Calculated properties

DFT-PBE gives Ir2Si3 in P-3m1, trigonal an enthalpy of formation of -0.45 eV/atom.
PET-OMat-S (machine-learned potential) gives TiNb5C5 in Cm an enthalpy of formation of -0.65 eV/atom.
DFT-PBE gives Cu2ZnSnSe4 in Ama2, orthorhombic an enthalpy of formation of -0.34 eV/atom. Experiment gives Cu2ZnSnSe4 (I-4) a formation enthalpy of -392 kJ/mol (calorimetry of direct synthesis from the elements).
DFT-PBE gives Ba2BiNbO6 in P4/mmm, tetragonal an enthalpy of formation of -2.33 eV/atom.